{"compound": "orthorhombic MgIrSn2 intermetallic", "space_group": "Cmcm", "method": "DFT (PBEsol)", "volume [Å³/atom]": 20.2}
{"compound": "Sn2GeSi", "space_group": "P-6m2", "method": "PET-OMAD-S (machine-learned potential)", "remark": "without LO-TO splitting", "highest zone-center phonon frequency [cm-1]": 419}
{"compound": "WMoS3Se", "system": "sheet, +2% uniaxial strain in its plane, at right angles to a shortest lattice vector", "method": "hybrid DFT (HSE06)", "lattice constant a [Å]": 3.172, "lattice constant b [Å]": 5.627, "mean distance to the nearest neighbour [Å]": 2.414, "height between the outermost atoms [Å]": 3.239, "shortest distance from W to its first shell of neighbours [Å]": 2.395, "longest distance from W to its first shell of neighbours [Å]": 2.531}
{"compound": "matlockite-type bismuthyl bromide", "system": "(001)-plane biaxial strain: -4.5%", "method": "G0W0+BSE", "median energy of the optical transitions [eV]": 5.892}
{"compound": "tetragonal YScZnIn intermetallic", "space_group": "P42/mmc", "method": "DFT (r2SCAN)", "density of states within about 0.4 eV of the Fermi level [states/eV per atom]": 0.628, "energy relative to the F-43m order [meV/atom]": 18.57}
{"compound": "cubic KRbNaHoF6", "space_group": "F-43m", "method": "DFT (PBEsol)", "largest spin moment on one atom [μB]": 3.856}
{"compound": "monoclinic Ni2PSb2Cl", "space_group": "P21", "method": "DFT (r2SCAN)", "density [g/cm³]": 6.532, "mean distance to the nearest neighbour [Å]": 2.372, "lattice constant a [Å]": 6.074, "lattice constant b [Å]": 5.899, "lattice constant c [Å]": 6.119, "β of the conventional cell [°]": 97.66}
{"compound": "tetragonal La2Pt4InSi3 (lanthanum platinum indium silicide)", "space_group": "P-4m2", "system": "(001)-plane biaxial strain: +2%", "method": "MACE-MPA-0 (machine-learned potential)", "volume [Å³/atom]": 20.1}
{"compound": "tetragonal MnPtPdNi5 intermetallic", "space_group": "P4/mmm", "method": "DFT (PBEsol)", "volume [Å³/atom]": 11.8}
{"compound": "monoclinic ZrTi2V6 intermetallic", "space_group": "C2/m", "system": "same cell size and shape as ZrTi2Nb6", "method": "DFT (PBEsol)", "bulk modulus [GPa]": 56}
{"compound": "cubic LiLuNiGe (lithium lutetium nickel germanide)", "space_group": "F-43m", "method": "MACE-MPA-0 (machine-learned potential)", "remark": "without LO-TO splitting", "highest zone-center phonon frequency [cm-1]": 442}
{"compound": "hexagonal CoNiAl6 intermetallic", "space_group": "P-6m2", "method": "DFT (PBEsol)", "density of states within about 0.2 eV of the Fermi level [states/eV per atom]": 0.344}
{"compound": "hexagonal vanadium diboride", "method": "PET-OMat-S (machine-learned potential)", "formation energy [eV/atom]": -0.73, "observed": "formation enthalpy = -203.8 kJ/mol (298.15 K)"}
{"compound": "rhombohedral Y3Au2Al7 intermetallic", "space_group": "R-3m", "method": "PET-MAD-S 1.6 (machine-learned potential)", "elastic constant C44 [GPa]": 53.31, "Poisson's ratio (Hill average)": 0.258, "longitudinal speed of sound in a polycrystal [km/s]": 4.989, "transverse speed of sound in a polycrystal [km/s]": 2.849, "elastic Debye temperature [K]": 351.4}
{"compound": "NaFeO3", "space_group": "R-3", "method": "DFT (r2SCAN)", "density [g/cm³]": 3.857, "mean distance to the nearest neighbour [Å]": 1.916, "lattice constant a [Å]": 4.947, "lattice constant c [Å]": 15.46, "mean distance from the Na site to its 6 nearest neighbours [Å]": 2.348}
{"compound": "tetragonal CoPd4Ga5 intermetallic", "space_group": "P4/mmm", "method": "DFT (PBEsol)", "volume [Å³/atom]": 13.8}
{"compound": "Fe6AlGe", "space_group": "P4/mmm", "method": "DFT-LDA", "density of states within about 0.2 eV of the Fermi level [states/eV per atom]": 0.683, "spin polarisation near the Fermi level [%]": -55.63, "largest spin moment on one atom [μB]": 2.246}
{"compound": "CaLi", "space_group": "Pm-3m", "method": "DFT (r2SCAN)", "bulk modulus [GPa]": 17}
{"compound": "triclinic Ni2Pd2Au3In2 intermetallic", "space_group": "P-1", "system": "P-1 chemical order, 57% hetero-pairs", "method": "HSEsol+SOC", "density of states within about 0.4 eV of the Fermi level [states/eV per atom]": 0.312}
{"compound": "cubic Ir3GaC (iridium gallium carbide)", "space_group": "Pm-3m", "method": "SOGGA", "bulk modulus [GPa]": 295}
{"compound": "hexagonal silicon dioxide", "space_group": "P6322", "system": "-1.6% uniaxial strain parallel to [0001]", "method": "DFT (r2SCAN)", "volume [Å³/atom]": 15.7, "observed": "unstrained SiO2 (P3121): volume = 12.56 Å³/atom (diffraction)"}
{"compound": "rhombohedral In3Al2N4Sb", "space_group": "R3m", "method": "mTASK", "density of states within about 0.2 eV of the Fermi level [states/eV per atom]": 0.097}
{"compound": "In3Ga2As3Sb2", "space_group": "Imm2", "method": "MACE-MPA-0 (machine-learned potential)", "formation energy [eV/atom]": -0.20}
{"compound": "cubic GdAu2Li intermetallic", "space_group": "Fm-3m", "method": "PET-OMat-S (machine-learned potential)", "volume [Å³/atom]": 21.0}